We ran GLLB-SC on an ultrathin sheet of WTeSe and found that its calculated smallest direct gap is 1.970 eV.
When SnSiC₂ (space group P3m1, #156) is calculated with GGA-PBEsol, the calculated band gap is 0.96 eV.
We ran GGA-PBEsol on W₄VN₅ (space group I4/m, #87) (under an applied pressure of 4.5 GPa) and found that its change in volume is -1.261 %.
We ran GGA-PBE on PdNi₃GeSi₃ (space group Pm, #6) (remark: doubtful: it includes the strain energy of another functional's geometry) and found that its formation energy is -0.43 eV/atom.
When GeSiO₄ (space group C2, #5) is calculated with HSE06@PBE, the calculated smallest direct gap is 6.122 eV.
We ran optB86b-vdW on face-centered cubic cobalt metal and found that its elastic constant C12 is 190.2 GPa, its elastic constant C44 is 157.7 GPa and its largest spin moment on one atom is 1.588 μB. When it is measured, the C12 is 160 GPa (298 K) and the C44 is 92 GPa (298 K). When Co (cubic close-packed (fcc), nanocrystalline, Fm-3m) is measured, the ordered moment is 1.8 μB (film, 21.6 nm, for Co, 300 K, SQUID magnetometry).
We ran GGA-PBEsol on Ge₃Si₃N₈ (space group P6̄, #174) (-1% equibiaxial strain in (0001)) and found that its volume is 11.2 Å³/atom.
When Ta₂NbSe₂Te₄ (space group Cm, #8) (+1.5% axial strain along [001] at fixed cross-section) is calculated with optB88-vdW, the density of states within about 0.2 eV of the Fermi level is 0.437 states/eV per atom, the energy relative to the unstrained cell is 1.113 meV/atom and the uniaxial stress, positive in tension is 0.853 GPa.
When an ultrathin sheet of Sn₃S₂Se₄ is calculated with WC, the calculated band gap is 0.91 eV.
When BaSnTe₂ (space group R3̄m, #166) is calculated with revPBE (remark: without LO-TO splitting), the highest zone-center phonon frequency is 114 cm-1.
We ran RPBE on rock-salt zirconium monocarbide and found that its volume is 13.2 Å³/atom. Experimentally, ZrC (Fm-3m) has a volume of 12.98 Å³/atom (298 K, diffraction).
We ran LDA on an ultrathin sheet of Pb₂SSe (remark: doubtful) and found that its ionization energy is 4.68 eV.
When AuAgCd₂ (space group Fm3̄m, #225) (in the AuAgZn₂ lattice) is calculated with optB88-vdW, the density of states within about 0.2 eV of the Fermi level is 0.221 states/eV per atom, the mean Fermi velocity is 15.54 10⁵ m/s, the shear modulus (Hill average) is 34.15 GPa, the Young's modulus (Hill average) is 97.35 GPa, the elastic constant C11 is 220.3 GPa and the elastic constant C12 is 215.4 GPa.
When Ba₃FeGe₅O₁₄ (space group P1, #1) is calculated with PBE+U, the lattice constant a is 5.415 Å, the lattice constant b is 8.589 Å and the lattice constant c is 8.608 Å.
When InAl₃O₆ (space group R3, #146) (+1% equibiaxial strain in (0001)) is calculated with HSE06@PBE, the calculated band gap is 5.28 eV.
We ran GGA-PBEsol on Hg₂SSe (space group P3m1, #156) (ε_[0001] = +2%, uniaxial) and found that its volume is 27.4 Å³/atom.
When rock-salt hafnium monocarbide (space group Fm3̄m, #225) (-0.5% equibiaxial strain in (110)) is calculated with PET-MAD-S 1.6 (machine-learned potential), the volume is 12.4 Å³/atom.
When Sr₂HfSnO₆ (space group I4/m, #87) (ε_[110] = +2%, uniaxial) is calculated with r²SCAN, the volume is 13.6 Å³/atom.
When 2H-copper(I) aluminate (space group P6₃/mmc, #194) (+1% equibiaxial strain in (0001)) is calculated with CHGNet 0.3.0 (machine-learned potential), the energy relative to the unstrained cell is 1.612 meV/atom and the mean in-plane stress, positive in tension is 2.411 GPa.
When InGa₂Al₃N₆ (space group P31m, #157) is calculated with GGA-PBE (remark: without LO-TO splitting), the highest zone-center phonon frequency is 681 cm-1.
We ran GGA-PBE on ZrTi₃Si₄ (space group Pm, #6) (shear strain of +1.8% between the [100] and [010] directions) and found that its density of states within about 0.2 eV of the Fermi level is 0.320 states/eV per atom, its energy relative to the unstrained cell is 1.381 meV/atom and its shear stress is 1.560 GPa.
When h-boron nitride is calculated with rev-vdW-DF2, the lattice constant a is 2.512 Å, the lattice constant c is 6.585 Å, the density is 2.291 g/cm³, the mean distance to the nearest neighbour is 1.450 Å and the shortest distance from B to another atom is 1.450 Å. Experimentally, BN (P63/mmc) has a = 2.504, c = 6.661 Å (hexagonal (h-BN)) and a density of 2.27 g/cm³ (hexagonal, theoretical density).
When Ni₄GeSi₃ (space group R3, #146) is calculated with revPBE, the calculated band gap is 0.00 eV.
When wurtzite indium(III) arsenide (space group P6₃mc, #186) (-3% equibiaxial strain in (0001)) is calculated with GGA-PBEsol, the energy relative to the unstrained cell is 19.59 meV/atom and the mean in-plane stress, positive in tension is -3.842 GPa.